{"compound": "CuCd(SeO3)2", "space_group": "P21/c", "method": "optB86b-vdW", "V/N [A^3/atom]": 14.2, "experiment": "volume = 14.13 Å³/atom (293 K, diffraction)"}
{"compound": "KSb₅S₈", "space_group": "Pc", "method": "revPBE", "remark": "it relaxed far from the starting structure", "V/N [A^3/atom]": 36.2}
{"compound": "lutetium nitride", "space_group": "Fm3̄m", "method": "LAK", "V/N [A^3/atom]": 13.7, "experiment": "volume = 13.53 Å³/atom (diffraction)"}
{"compound": "Pd3Si", "space_group": "Pnma", "method": "LAK", "V/N [A^3/atom]": 15.4}
{"compound": "defect chalcopyrite zinc gallium selenide", "method": "LAK", "V/N [A^3/atom]": 25.3}
{"compound": "Ti₅Ge₃", "space_group": "P6₃/mcm", "method": "HSE06", "V/N [A^3/atom]": 15.9, "experiment": "volume = 16.06 Å³/atom (diffraction)"}
{"compound": "cubic rubidium hexabromotellurate", "method": "PBE+D3", "V/N [A^3/atom]": 34.8}
{"compound": "hcp osmium", "method": "PBEsol", "V/N [A^3/atom]": 13.9, "experiment": "volume = 13.98 Å³/atom (diffraction)"}
{"compound": "barium manganese arsenide", "space_group": "I4/mmm", "method": "PBE0", "V/N [A^3/atom]": 24.1}
{"compound": "OsO4", "space_group": "C2/c", "method": "B3LYP", "remark": "it relaxed far from the starting structure", "V/N [A^3/atom]": 26.5, "experiment": "OsO4 (C2): volume = 16.43 Å³/atom (diffraction)"}
{"compound": "cadmium tin phosphide chalcopyrite", "method": "r2SCANh", "V/N [A^3/atom]": 25.4}
{"compound": "calcite calcium carbonate", "method": "rVV10", "V/N [A^3/atom]": 12.4, "experiment": "volume = 12.25 Å³/atom (diffraction)"}